DFT results

| crystal | symmetry | method | remark | calculated E_gap [eV] | measured |
|---|---|---|---|---|---|
| 3R-MoSSe | R3m | GW (G₀W₀@HSE06) | doubtful: the step to a band edge, which was taken from another method's bands, may not hold here | 1.39 | MoSSe (Janus 1H monolayer, P3m1): optical gap = 1.75 eV (monolayer, 77 K, photoluminescence) |